Computed values

Calculations on the corundum-type diindium trioxide (0001) surface [R-3c] (12.3 Å film) with PBEsol yield a valence band maximum below the vacuum level of 6.7 eV. Experiment gives In2O3 (Ia-3) an ionisation energy of 8.15 eV.

Calculations on the SnGeO$_4$ (100) surface [Pmn2$_1$] (9.3 Å film) with HSE06 yield a valence band maximum below the vacuum level of 7.9 eV.

Calculations on the TiNbRu$_2$ (110) surface [P4/mmm] (8.7 Å film) with PBE yield a surface formation energy of 2.2 J/m².

With PET-MAD-S 1.6+D3(BJ) (machine-learned potential), we obtain for In$_4$Te$_2$SeS [Pm] a polycrystalline shear modulus in the Voigt-Reuss-Hill approximation of 15.48 GPa and a modulus of elasticity (Hill average) of 39.29 GPa.

With r2SCAN, we obtain for the LiSbTe$_2$ (100) surface [P-42$_1$m] (11.0 Å film) (remark: doubtful: it includes the strain energy of another functional's geometry) a surface formation energy of 0.3 J/m².

Calculations on CoRu$_2$Al$_3$ [P-3m1] with PBEsol (remark: doubtful) yield a density of states N(E) averaged over approximately E$_F$ ± 0.4 eV of 0.624 states/eV per atom.

With PBEsol, we obtain for TiSi (titanium monosilicide) [Cmmm] an a of 3.621 Å, a lattice parameter b of 4.112 Å, a unit cell dimension c of 3.791 Å, a ρ of 4.469 g/cc, a mean nearest-neighbor separation of 2.621 Å and a shortest interatomic distance of 2.621 Å. Measurements on TiSi (Pnma) find a density of 4.32 g/cm³ (X-ray).

Calculations on BaSrHf2O6 [P4/mmm] with optB88-vdW yield a volume of 14 Å^3/atom.

Calculations on the Zn$_3$SSe$_2$ (11-20) surface [P3m1] (4.0 Å film) with PBE yield a conduction band minimum below the vacuum level of 3.4 eV.

Calculations on the (111) face of Au (gold) (9.5 Å film) with PBE (remark: doubtful: it includes the strain energy of another functional's geometry) yield a surface formation energy of 0.7 J/m². In the lab, Au (fcc, Fm-3m) shows a mean surface energy of 1.4 J/m².

With PBEsol, we obtain for a (11-20)-cut slab of NiAs (nickel monoarsenide) (about 7 Å thick, with Co for the outermost Ni) a work function φ of 4.8 eV.

Calculations on Ca$_2$Pt$_3$O$_8$ [R-3m] with PBE yield a ΔH$_f$ of -1.4 eV atom⁻¹.

Calculations on the Sb$_4$SeTe$_5$ (010) surface [Cm] (6.3 Å film) with PBE+D3(BJ) yield a work function φ of 4.3 eV.

With PBE, we obtain for a neutral cadmium-site vacancy (V$_\text{Cd}$) in Li$_2$CdGeO$_4$ [C222$_1$] (32-atom cell) a mean outward displacement of first-shell atoms from the defect site of 0.215 Å and a maximum host-atom displacement Δr$_{max}$ of 0.363 Å.

Calculations on Rb$_2$Tl$_2$BrCl$_5$ [I4mm] with PBEsol+D3(BJ) yield an electron effective mass m* of 0.23 m₀.

Calculations on a neutral indium-on-phosphorus antisite (In$_\text{P}$) in In$_4$PN$_3$ [P-43m] (32-atom cell) with PBE yield a mean outward displacement of first-shell atoms from the defect site of 0.214 Å and a maximum host-atom displacement Δr$_{max}$ of 0.214 Å.

Calculations on In substituting for Al in GaAlPAs [Pmm2] (1 in 8) with HSE06@PBE yield a calculated largest energy gap near the Fermi level of 1.887 eV and a calculated occupied-unoccupied gap of 1.887 eV.

With MACE-MPA-0 (machine-learned potential), we obtain for Sn$_2$SiGeO$_8$ [Immm] a bulk elastic modulus of 204 GPa.

Calculations on silver at the magnesium position (Ag$_\text{Mg}$) (site 2 of 2) in Mg$_3$Zn$_2$S$_5$ [I4/mmm] (6.67% Ag) with r2SCAN yield a calculated largest energy gap near the Fermi level of 1.053 eV and a calculated occupied-unoccupied gap of 0.000 eV.

With PBE, we obtain for Ag2BrCl [P4/mmm] a Γ-point frequency of the computational cell's topmost phonon branch of 141.8 cm⁻¹ and a mixing enthalpy with respect to Fm-3m AgBr and Fm-3m AgCl of 4.332 meV/atom.

Calculations on FePtNi$_2$ [Imma] with EAM (force field) yield a polycrystalline shear modulus in the Voigt-Reuss-Hill approximation of 59.74 GPa, a modulus of elasticity (Hill average) of 162.2 GPa, a polycrystalline Poisson's ratio ν (Hill average) of 0.357, an isotropic aggregate V$_P$ of 4.524 km s⁻¹, a polycrystalline shear wave velocity of 2.132 km s⁻¹ and a θ$_D$ from the mean sound velocity of 315.3 K.

With PBE, we obtain for the Co$_4$HfZrSi$_4$ (010) surface [C2/m] (5.6 Å film) a work function φ of 4.5 eV.

Calculations on α-tungstia [P4/nmm] with r²SCAN+rVV10 yield a calculated largest energy gap near the Fermi level of 0.933 eV and a calculated occupied-unoccupied gap of 0.933 eV. When WO3 (P21/c) is measured, the band gap is 2.8 eV (approximate).

With PBE, we obtain for a sheet of YScCl6 [R3] (2 layers) (remark: doubtful: the reference from which the result counts may be unsound) a conduction band minimum below the vacuum level of 4.3 eV.

With MACE-MPA-0+D3(BJ) (machine-learned potential), we obtain for InAlN$_2$ [Pmn2$_1$] a ΔH$_f$ of -0.7 eV atom⁻¹.

With SCAN, we obtain for In$_2$GaB$_3$Al$_2$P$_8$ [Pm] an electron effective mass m* of 0.49 m₀.

With RPBE, we obtain for the (100) surface of Cd4HgTe5 [I-4] (5.1 Å film) a valence band maximum below the vacuum level of 5.1 eV.

With PBEsol, we obtain for the (11-20) face of VC (vanadium(IV) carbide) [P-6m2] (9.8 Å film) a density of states N(E) averaged over approximately E$_F$ ± 0.2 eV of 0.678 states/eV per atom, a spin polarisation near the Fermi level of -3.16 % and a highest spin moment of any atom of 0.418 μ_B.

Calculations on the α-cristobalite silicon(IV) oxide (100) surface [P4$_1$2$_1$2] (7.6 Å film) with PBE+D3(BJ) yield a surface formation energy of 1.0 J/m². When SiO2 (amorphous) is measured, the mean surface energy is 0.26 J/m² (296 K, total surface energy, anhydrous, heat of solution).

With LDA, we obtain for the zinc-blende ZnS (110) surface [F-43m] (9.5 Å film) a conduction band minimum below the vacuum level of 3.9 eV. Experimentally, it has an electron affinity of 3.8 eV ((110) face, photoemission ionisation energy minus band gap).

Calculations on the (010) surface of FePdNi [Imm2] (8.8 Å film) with BLYP yield a work function φ of 4.0 eV.

With HSE06+D3(BJ), we obtain for the (001) face of MgO (magnesium monoxide) (17.0 Å film) a valence band maximum below the vacuum level of 6.4 eV. Measurements on MgO (Fm-3m) find an ionisation energy of 6.7 eV (MIES).